At the HSE06 hybrid DFT level, Mg1 Na1 Sb1 (space group Pnma) shows a calculated bandgap energy of 1.75 eV.
At the HSE06 hybrid DFT level, Cl2 Zn1 (space group I4/mcm) shows a calculated bandgap energy of 5.71 eV.
At the G0W0 with spin-orbit coupling level, B1 Li1 Te2 (space group I-42d) shows a calculated bandgap energy of 2.15 eV.
At the HSE06 hybrid DFT level, BiCl3 (space group R-3c) shows a calculated bandgap energy of 2.97 eV.
At the r2SCAN+rVV10 level, Mg1 Te1 (space group P6_3/mmc) shows a calculated bandgap energy of 1.16 eV. Experiment gives Mg1 Te1 (F-43m) a band gap of 3.6 eV.
According to r2SCAN meta-GGA, Rb4WRe2O12 (space group P-3m1) has a calculated bandgap energy of 2.63 eV.
At the GW (G0W0@r2SCAN) level, Br5 In1 K4 (space group I4/m) (start: r²SCAN) shows a calculated bandgap energy of 5.07 eV.
According to r2SCAN+rVV10, Cu1 I1 In2 Se3 (space group P1) has a calculated bandgap energy of 0.87 eV.
At the DD-r2SCANH with spin-orbit coupling level, Ag2 Lu1 O4 Sc1 (space group P2/m) shows a calculated bandgap energy of 4.04 eV.
According to r2SCAN meta-GGA, Bi2 In8 Pt1 (space group P4/mmm) has a calculated bandgap energy of 0.00 eV.
At the r2SCAN+U level, Mn1 Ni1 O2 (space group R-3m) shows a calculated bandgap energy of 2.36 eV.
At the GW (G0W0@r2SCAN) level, CsBrF (space group P4/mmm) shows a calculated bandgap energy of 5.80 eV.
According to r2SCAN+rVV10, F2 O6 V2 Zr1 (space group P-3m1) has a calculated bandgap energy of 3.03 eV.
At the HSE06 hybrid DFT level, La1 Sn1 Te3 Tl1 (space group Imm2) shows a calculated bandgap energy of 1.13 eV.
At the HSE06 hybrid DFT level, Se1 Sn1 (space group C2/m) shows a calculated bandgap energy of 0.84 eV. When Se1 Sn1 (orthorhombic, Pnma) is measured, the band gap is 0.9 eV.
At the r2SCAN meta-GGA level, Sc2CBr (space group P63/mmc) shows a calculated bandgap energy of 0.00 eV.